Crystal	Symmetry	Method	Remark	Result	experimental value
Mn2NH	P-3m1	r2SCAN	-	ρ_calc 6.11 g cm⁻³; energy relative to competing phases 79 meV per atom; energy of cohesion 3.70 eV atom⁻¹; DOS at E_F 0.20 per eV per atom	-
Au2HgAs2	Cmcm	r2SCAN+rVV10	-	formation enthalpy 0.01 eV atom⁻¹	-
NaLu2Au3	P4/mmm	r2SCAN	-	formation enthalpy -0.71 eV atom⁻¹	-
Au2O(SeO3)2	Pba2	r2SCAN	-	volume 14.5 Å³/atom	volume 14.18 Å³/atom (diffraction)
thallium metaphosphate	P-421c	r2SCAN+rVV10	without LO-TO splitting	top zone-centre optical mode 1283 1/cm	-
Hf2AlGe2	P-3m1	r2SCAN	-	volume 20.4 Å³/atom	-
strontium molybdate	I41/amd	HSE06	-	calculated band-gap energy 5.42 eV	-
metavanadic acid	Cc	r2SCAN+rVV10	-	static dielectric constant κ 28.8	-
Nb2Ni3Ge	P63/mmc	PBEsol	-	formation enthalpy -0.39 eV atom⁻¹	-
CaBi2Se4	I-4m2	r2SCAN+rVV10	-	calculated band-gap energy 0.57 eV	-
MgRhPdPb	F-43m	a learned potential, which relaxed it where DFT didn't	-	equilibrium volume predicted by a machine-learned interatomic potential 16.51 Å³/atom; energy of formation from structural optimisation using only a machine-learning force field -0.409 eV atom⁻¹; energy above hull after MLIP-only relaxation 48 meV per atom	-
TiGaAl2	I4/mmm	r2SCAN	-	formation enthalpy -0.44 eV atom⁻¹	-